DFT results

DFT (r2SCAN) gives Lu2Co3NiSi4 (Ibam) (Ibam order with 50% unlike pairs) a density of states within about 0.4 eV of the Fermi energy of 0.576 states/eV per atom and a ΔE relative to the C222 configuration of 1.497 meV atom⁻¹.
optB86b-vdW gives CdSiCl6 (R-3) a harmonic mean of the directional hole effective masses of 1.929 m0.
DFT (PBEsol) predicts that tetragonal MoTlOF2 (P4/mmm, #123) (P4/mmm order) has a cell volume per atom of 14.2 Å³/atom.
DFT (r2SCAN) predicts that rhombohedral Mg3Ga2O6 (R3m, #160) has a GH of 52.16 GPa, a Young's modulus (Voigt–Reuss–Hill average) of 141.1 GPa, an elastic constant C11 of 236.7 GPa, an elastic constant C12 of 155.4 GPa and an elastic constant C13 of 98.82 GPa.
PBEsol+SOC gives orthorhombic Mn5B6 (Cmmm, #65) (no spin) a density of states within about 0.4 eV of the Fermi energy of 1.066 states/eV per atom.
hybrid DFT (HSE06) gives monoclinic Pb3GeO8 (P2, #3) (-4.5% biaxial strain in the (001) plane) a calculated minimum direct energy gap of 0.776 eV.
DFT (LDA) predicts that tetragonal Sr4Hf3O10 (I4/mmm, #139) (remark: doubtful: it includes the strain energy of another functional's geometry) has a formation energy of -3.78 eV/atom.
DFT (PBEsol) gives rhombohedral SbScO3 (R3m, #160) a formation energy of -2.47 eV/atom.
DFT (r2SCAN) gives tetragonal GeSi3 (P-4m2, #115) a bulk modulus B0 of 91 GPa.
r2SCAN+rVV10 gives monoclinic Bi2InSbTe6 (Pm, #6) a formation energy of -0.26 eV/atom.
hybrid DFT (HSE06) predicts that trigonal KRuAlH6 (P312, #149) has a calculated minimum direct energy gap of 3.436 eV.
DFT (PBEsol) gives stannite Cu2HgSiTe4 (I-42m, #121) (+2% uniaxial strain along [100]) a strain energy of 1.387 meV atom⁻¹ and a σ_uniaxial (tensile > 0) of 0.829 GPa.
MACE-MPA-0 (machine-learned potential) predicts that LaCuGe (P-6m2) (+1.5% biaxial strain in the (0001) plane) has a lowest Γ-point phonon frequency excluding acoustic modes (imaginary reported as negative) of 90.76 1/cm.
DFT (PBEsol) gives tetragonal NiAg8 (I4/mmm, #139) (+2.25% shear strain between [001] and [100]) (remark: doubtful: the k-mesh, or the interpolation on it, may be too coarse) a density of states within about 0.2 eV of the Fermi energy of 0.334 states/eV per atom.
MACE-MPA-0 (machine-learned potential) gives SrNiIn (Pnma) a GH of 21.86 GPa, a Young's modulus (Voigt–Reuss–Hill average) of 56.28 GPa, a polycrystalline Poisson's ratio ν (Hill average) of 0.287, a vL (polycrystal) of 3.481 km s⁻¹, a vt (polycrystal) of 1.901 km s⁻¹ and a Debye temperature from elastic constants of 219.1 K.
DFT (r2SCAN) predicts that orthorhombic InAu2Bi (Amm2, #38) has a cell volume per atom of 24.1 Å³/atom.
HISS gives Sn3STe2 (Cm) (remark: doubtful) a harmonic mean of the directional hole effective masses of 0.112 m0.
SevenNet-l3i5 (machine-learned potential) predicts that monoclinic Mn3Ag11 (C2/m, #12) has a GH of 22.77 GPa, a Young's modulus (Voigt–Reuss–Hill average) of 63.55 GPa, a polycrystalline Poisson's ratio ν (Hill average) of 0.396, a vL (polycrystal) of 3.791 km s⁻¹, a vt (polycrystal) of 1.575 km s⁻¹ and a Debye temperature from elastic constants of 204.5 K.
r2SCAN+rVV10 gives orthorhombic carbon dioxide (CO2) (Pbcn, #60) (remark: doubtful: it includes the strain energy of another functional's geometry) a formation energy of -1.35 eV/atom.
mBEEF predicts that CrB-type VB (Cmcm) (-3% uniaxial strain along [010]) has a cell volume per atom of 8.7 Å³/atom. As measured, unstrained VB (Cmcm) has a volume of 9.16 Å³/atom (295 K, diffraction).
SCAN+rVV10 gives tetragonal Rb2TiWN4 (I-4, #82) an electron effective mass of 0.56 m0.
hybrid DFT (HSE06) predicts that tetragonal TiAu4 (I4/m, #87) (+2% biaxial strain in the (001) plane, other dimensions held) has a calculated band gap of 0.00 eV.
MS1 gives cubic NaMoGa2F6 (Fm-3m, #225) a cell volume per atom of 15.5 Å³/atom.
PET-OMat-S (machine-learned potential) predicts that hexagonal Ni2SnCuIn2 (P-6m2, #187) (remark: without LO-TO splitting) has a highest Γ-point phonon frequency of 209 1/cm.
DFT (r2SCAN) gives monoclinic Ag3AuCd2Ge2S4Se4 (C2, #5) a formation energy of -0.37 eV/atom.
LAK predicts that tetragonal Ru2MoNiAl4 (P4mm, #99) has a density of states within about 0.2 eV of the Fermi energy of 0.529 states/eV per atom.
hybrid DFT (HSE06) predicts that MgCdSe2 (Cm) has a mass per unit volume of 4.427 g cm⁻³, a ⟨dNN⟩ of 2.597 Å, an a-axis lattice constant of 13.92 Å, a cell length b of 8.565 Å, a lattice parameter c of 10.17 Å and an angle β between the conventional lattice vectors a and c of 133.2 °.
DFT (PBEsol) predicts that scheelite-type samarium arsenate (remark: doubtful) has a minimum first-shell distance around O of 1.709 Å and a longest O–X distance (X = first-shell neighbor) of 1.709 Å.
HSE06+D3(BJ) gives triclinic C20H10I8O4 (P-1, #2) (remark: doubtful) an electron effective mass of 2.36 m0.
PET-OMat-S (machine-learned potential) gives trigonal KSc2I6 (P-31m, #162) a formation energy of -1.39 eV/atom.
hybrid DFT (HSE06) gives tetragonal Pb2Hg2SeTe3 (P-4m2, #115) a cell volume per atom of 39.4 Å³/atom.
HSE12s predicts that triclinic C7H6N4Se3 (P-1, #2) (on the lattice of C7H6N4S3) has a calculated band gap of 2.19 eV.